DFT results

At the r2SCAN+D3(BJ) level, Cd11InHg4Zn8S24 (P3m1) (remark: doubtful: the moment doesn't fit the electron count, so bands are partly filled on this k-mesh) shows a largest local magnetic moment (spin contribution) of 0.094 Bohr magnetons.
At the MACE-MPA-0 (machine-learned potential) level, Ti5V3Cr16 (P-43m) shows a transverse elastic wave velocity in the polycrystal of 3.006 km/s and a Debye temperature (elastic) of 426.1 K.
At the PBEsol level, SrCeI4 (C2/c) shows a volume per atom of 37 Å^3/atom. In the lab, SrCeI4 (C2/c) shows a volume of 38.24 Å³/atom (diffraction).
According to rVV10, a lead-for-bismuth substitution in BiCrS3 (P-1) (on 1 of 6 sublattice sites) has an energy of substitution of -0.1 eV.
According to r2SCAN+D3(BJ), a tellurium-for-sulfur substitution (site 2 of 4) in HfTiS2Se2 (P3m1) (on 1 of 12 sublattice sites) has a lattice parameter a of 3.605 Å, a length of lattice vector c of 24.09 Å, a mean dopant-site bond length (CN = 3) of 2.849 Å and a relative variation of the volume per atom of 1.886 %.
At the PET-OMat-S (machine-learned potential) level, Ti substituting for Zr in ZrTaC2 (R-3m) (1 in 8) shows an energy of substitution of 0.3 eV.
According to HSE06, Mg2La4HgSn (Pmmm) has a theoretical E_g of 0.0 eV.
At the OFR2 level, Ga5SiP2As3Sb (P1) (near configuration) (remark: doubtful: it includes the strain energy of another functional's geometry) shows an energy of the pair relative to the two isolated defects of -0.100 eV.
At the vdW-DF2 level, a BaCu2P2(101) slab (I4/mmm) (film 11.3 angstroms in thickness) shows a work function Φ of 4.8 eV.
According to MACE-MPA-0 (machine-learned potential), a BaAu6Ge(11-20) slab (R-3m) (film 10.2 angstroms in thickness) has a specific surface energy of 0.6 J m-2.
At the LDA level, an orthorhombic copper germanium selenide(010) slab (film 5.8 angstroms in thickness) shows a density of states within about 0.2 eV of the Fermi energy of 0.233 states/eV per atom.
At the r2SCAN level, PbCO2Cl (C2/m) shows a volume per atom of 17 Å^3/atom.
At the EAM (force field) level, TaCo (Cmcm) (remark: doubtful: it relaxed to a cell whose proportions differ from the given one's by over 8%) shows a volume per atom of 14 Å^3/atom.
According to r2SCAN, CaTaNi4Pd2 (P-4m2) has a density of 9.901 g/cm³, an average nearest-neighbor distance of 2.615 Å, a mean Pd–neighbor distance (12 nearest neighbors) of 2.708 Å and a mean Ni–neighbor distance (12 nearest neighbors) of 2.710 Å.
At the r2SCAN level, a phosphorus-for-sulfur substitution (site 1 of 2) in In3Se2S2 (R3m) (on 1 of 8 sublattice sites) shows a density of states within about 0.4 eV of the Fermi energy of 0.191 states/eV per atom.
According to HSE06+D3, Ga2SnI6 (R3) has a volume per atom of 43 Å^3/atom.